DFT results

- TiPt$_3$Se$_8$ (titanium platinum selenide) [#12], +1.2% biaxial strain in the (100) plane: rev-vdW-DF2 volume 21 Å³ per atom
- ZrHf$_2$Se$_4$Te$_2$ [#156], +1% biaxial strain in the (0001) plane: r2SCAN+D3(BJ) volume 27 Å³ per atom
- ordered Sc$_{0.25}$In$_{0.25}$Ga$_{0.5}$N [#6], +3% uniaxial strain along [100]: DFT-PBE volume 14 Å³ per atom
- half-Heusler MnCoSb: DFT-r2SCAN (remark: doubtful) volume 17 Å³ per atom
- ordered Hf$_{0.5}$Zr$_{0.5}$O$_2$ [#115]: PBE+U volume 11 Å³ per atom
- ordered MoS$_{0.25}$Se$_{1.75}$ [#156], -0.5% biaxial strain in the (0001) plane: PET-OMat-S+D3(BJ) (machine-learned potential) volume 19 Å³ per atom
- Hg2AsBr [P3m1]: DFT-PBEsol (remark: doubtful) volume 31 Å³ per atom
- Fe-Co-Ni compound Fe$_5$Co$_2$Ni$_3$ [#10], +1% uniaxial strain along [010]: MEAM (force field) volume 12 Å³ per atom
- ordered InP$_{0.6}$Sb$_{0.4}$ [#8], +3.6% biaxial strain in the (001) plane: DFT-PBEsol volume 30 Å³ per atom
- cubic copper(I) arsenide: PET-OMAD-S (machine-learned potential) volume 13 Å³ per atom [experiment: volume 13.91 Å³/atom (diffraction)]
- LaLuIn$_2$O$_6$ (lanthanum lutetium indium oxide) [#155]: DFT-PBEsol volume 13 Å³ per atom
- ReSeTe [#187]: PBE+D3(BJ) volume 22 Å³ per atom
- Sr$_2$ZrFeO$_6$ (strontium zirconium iron oxide) [#225]: DFT-PBE volume 13 Å³ per atom
- MgZrO3 [Cm], -1.2% biaxial strain in the (001) plane: DFT-PBE volume 12 Å³ per atom
- Cd$_2$AsH [#123]: DFT-PBEsol volume 18 Å³ per atom
- Zn5S4Se [R3m], +0.5% uniaxial strain along [1-100]: Stillinger-Weber (force field) volume 20 Å³ per atom
- CaCoNiAs$_2$ (calcium cobalt nickel arsenide) [#119], +1% biaxial strain in the (110) plane: DFT-PBEsol volume 16 Å³ per atom
- TaVO$_5$ (tantalum vanadium oxide) [#6]: DFT (LDA) volume 12 Å³ per atom [experiment: TaVO5 (Pnma): volume 16.19 Å³/atom (diffraction)]
- HgO [F-43m]: DFT-PBE volume 19 Å³ per atom [experiment: HgO (Imm2): volume 16.13 Å³/atom (diffraction)]
- hexagonal yttrium sesquioxide [#164]: DFT-PBEsol volume 13 Å³ per atom [experiment: Y2O3 (Ia-3): volume 14.91 Å³/atom (diffraction)]
- ordered Sc$_{0.8}$In$_{0.2}$N [#166], -3% biaxial strain in the (0001) plane: MACE-MPA-0 (machine-learned potential) volume 11 Å³ per atom
- delta-molybdenum mononitride [#186], -3% uniaxial strain along [0001]: MACE-MPA-0 (machine-learned potential) volume 10 Å³ per atom [experiment: unstrained MoN (P63mc): volume 10.01 Å³/atom (diffraction)]
- RuSi2 [Fm-3m]: MS2 volume 15 Å³ per atom
- Sr-Bi compound Sr$_4$Bi$_3$ [#220], +2.4% uniaxial strain along [111]: DFT-PBE volume 38 Å³ per atom [experiment: unstrained Sr4Bi3 (I-43d): volume 36.81 Å³/atom (diffraction)]
- ZnIn2Te4 [I-4], -0.8% biaxial strain in the (001) plane: DFT-PBE volume 35 Å³ per atom
- HfZrCl8 [P2], -1.5% biaxial strain in the (001) plane: PBE+D3(BJ) volume 27 Å³ per atom
- ordered Hf$_{0.25}$Zr$_{0.75}$O$_2$ [#47], at 3 GPa: PET-MAD-S 1.6 (machine-learned potential) volume 11 Å³ per atom
- Ga4PAsSb2 [Pm], +1.2% uniaxial strain along [100]: PBE+D3 volume 26 Å³ per atom
- Nb-Mn-Fe compound NbMnFe$_4$ [#187]: DFT-PBEsol volume 12 Å³ per atom
- Mn-Fe-Co-Ni compound MnFeCo$_2$Ni$_4$ [#115]: PET-OMat-S (machine-learned potential) volume 11 Å³ per atom
- ZrSiC$_2$ [#186]: SevenNet-0 (machine-learned potential) volume 13 Å³ per atom
- layered perovskite MgK$_2$F$_4$: vdW-DF-cx volume 15 Å³ per atom